Calculated properties

Q: What does r2SCAN give for Hg4Pb2STe5 in No. 156 (using the Cd2Hg4STe5 cell parameters)?
A: The lowest optical phonon at the zone centre (negative if imaginary) is -29.24 cm⁻¹.

Task: estimate the LDA result for Bi2Zr3 in No. 166.
Answer: volume 24.4 Å³/atom

Task: estimate the HSE06+D3(BJ) result for MoTaS3Te in No. 156 ((0001) biaxial strain, ε = -1%).
Answer: density of states within about 0.2 eV of the Fermi level 0.249 states/eV per atom, spin polarisation near the Fermi level -83.79 %, largest spin moment on one atom 0.388 μB, energy relative to the unstrained cell 2.001 meV/atom and mean in-plane stress, positive in tension -1.261 GPa

Task: estimate the HSE06 result for Sc2MgO4 in No. 160.
Answer: calculated band gap 5.89 eV

Q: What does PBEsol give for Na2HgSiTe4 in I-42m (remark: doubtful: the gap is so narrow that the bands may be inverted)?
A: The hole mass (harmonic mean over directions) is 0.806 m_e.

Task: estimate the PBEsol result for ordered Mg0.25Hg0.75Te in No. 115.
Answer: lowest optical phonon at the zone centre (negative if imaginary) 20.28 cm⁻¹

Q: What does LAK give for SrAsH in No. 11?
A: The calculated smallest direct gap is 1.292 eV.

Task: estimate the B1WC result for YBaNO in No. 123 (remark: doubtful).
Answer: calculated band gap 0.83 eV

Q: What does MACE-MPA-0 (machine-learned potential) give for Ni2TiCa in No. 123?
A: The volume is 16.8 Å³/atom.

Task: estimate the PBEsol result for Ru2LaGeP in No. 107 ((001)-plane biaxial strain: +2%, cell clamped out of plane) (remark: without LO-TO splitting).
Answer: top optical phonon 340 cm-1

Q: What does rVV10 give for In2BiSbTe6 in No. 6?
A: The volume is 33.9 Å³/atom.

Task: estimate the PBEsol result for VZr2C2N in No. 139.
Answer: volume 11.4 Å³/atom

Q: What does PBEsol give for Au2Pt3 in No. 164?
A: The density of states within about 0.2 eV of the Fermi level is 0.964 states/eV per atom.

Task: estimate the PET-MAD-S 1.6+D3(BJ) (machine-learned potential) result for AlYLa2O6 in No. 148.
Answer: bulk modulus 151 GPa

Task: estimate the PET-MAD-S 1.6+D3(BJ) (machine-learned potential) result for SnCsSe3 in No. 2.
Answer: energy of formation -0.83 eV/atom

Task: estimate the rVV10 result for BiInCl6 in No. 149.
Answer: volume 29.2 Å³/atom

Q: What does N12 give for zirconium germanate (ZrGeO4) in No. 65?
A: The volume is 10.9 Å³/atom.
In the lab, ZrGeO4 (I41/a) shows a volume of 10.41 Å³/atom (diffraction).

Task: estimate the MACE-MPA-0 (machine-learned potential) result for CdZr4 in No. 139.
Answer: energy of formation -0.06 eV/atom

Task: estimate the SCAN+rVV10 result for AsInO3 in No. 33.
Answer: calculated band gap 2.65 eV

Q: What does AM05 give for GaCd2AgTe4 in No. 121?
A: The volume is 32.4 Å³/atom.

Task: estimate the HSE06 result for AgNb2 in No. 139 (remark: doubtful).
Answer: mean Fermi velocity 6.080 10⁵ m/s

Task: estimate the optB88-vdW result for RuSc2Ca in No. 123.
Answer: energy of formation -0.31 eV/atom

Task: estimate the SevenNet-0 (machine-learned potential) result for YWF6 in Fm-3m.
Answer: shear modulus (Hill average) 25.40 GPa, Young's modulus (Hill average) 69.28 GPa, elastic constant C11 201.8 GPa, elastic constant C12 26.07 GPa, elastic constant C44 7.18 GPa and Poisson's ratio (Hill average) 0.364

Task: estimate the r2SCAN result for Rb2H2Se in C2/c (on the lattice of Rb2H2Te).
Answer: calculated band gap 3.09 eV

Task: estimate the rev-vdW-DF2 result for CdI2-type silicon disulfide (P = 3 GPa).
Answer: volume 17.0 Å³/atom
In experiments on SiS2 (I-42d) at ambient pressure, the volume is 21.34 Å³/atom (diffraction).

Task: estimate the AM05 result for BiInS3 in No. 62 (remark: doubtful).
Answer: hole mass (harmonic mean over directions) 1.043 m_e

Q: What does r2SCAN give for Tl4SbPBi2 in I-4?
A: The density of states within about 0.2 eV of the Fermi level is 0.134 states/eV per atom.

Q: What does r2SCAN give for MgSr2BaO in No. 123?
A: The volume is 31.6 Å³/atom.

Task: estimate the HSE06 result for SiC in P3m1.
Answer: lowest optical phonon at the zone centre (negative if imaginary) 171.2 cm⁻¹

Task: estimate the HSE06 result for MnSi4 in No. 229 (remark: doubtful).
Answer: lowest optical phonon at the zone centre (negative if imaginary) 95.20 cm⁻¹

Task: estimate the WC result for AlNaS2 in No. 164.
Answer: energy of formation -1.38 eV/atom

Task: estimate the HISS+SOC result for AlAgPdHf in No. 216.
Answer: density of states within about 0.2 eV of the Fermi level 0.285 states/eV per atom and mean Fermi velocity 6.689 10⁵ m/s